Formula & Space group & Theory & Cell volume per atom [Å3/atom] & experiment \\
\hline
cubic Ag3Pb & Fm-3m, No. 225 & PBEsol & 19.3 & - \\
monoclinic YAlSc2In2N6 & C2, No. 5 & PET-MAD-S 1.6 (machine-learned potential) & 11.8 & - \\
monoclinic ordered Bi2S2.5Te0.5 & C2/m, No. 12 & PBE+D3 & 27.6 & - \\
hexagonal ZrCo6Ge6 & P6/mmm, No. 191 & LDA & 12.4 & volume 13.32 Å³/atom (diffraction) \\
GeSc2Se2Te2 & Imm2 & optB88-vdW & 27.0 & - \\
orthorhombic HfMoP2 & Imm2, No. 44 & PET-MAD-S 1.6 (machine-learned potential) & 16.0 & - \\
K2TeO3 & P-3 & PBEsol & 19.9 & volume 20.11 Å³/atom (diffraction) \\
fluorite-type NiSi2 & - & SevenNet-0 (machine-learned potential) & 13.4 & volume 13.17 Å³/atom (diffraction) \\
cubic ZnNi2O4 & Fd-3m, No. 227 & PBEsol & 9.7 & - \\
monoclinic K4AgAuSbAs & Cm, No. 8 & PET-MAD-S 1.6 (machine-learned potential) & 31.9 & - \\
rhombohedral Ag & R-3m, No. 166 & SCC-DFTB (tight binding) & 19.3 & Ag (Fm-3m): volume 17.06 Å³/atom (diffraction) \\
Ba & Im-3m & PET-MAD-S 1.6 (machine-learned potential) & 63.0 & volume 63.44 Å³/atom (300 K, diffraction) \\
tetragonal Rb2KTaO8 & I-42m, No. 121 & PBEsol & 16.0 & - \\
Sc4InAlBN7 & Cm & PET-OMAD-S (machine-learned potential) & 10.8 & - \\
monoclinic In3Ga3Sb2As4 & Cm, No. 8 & LDA & 26.8 & - \\
monoclinic Sn2Sb2SeTe4 & Cm, No. 8 & r²SCAN & 33.4 & - \\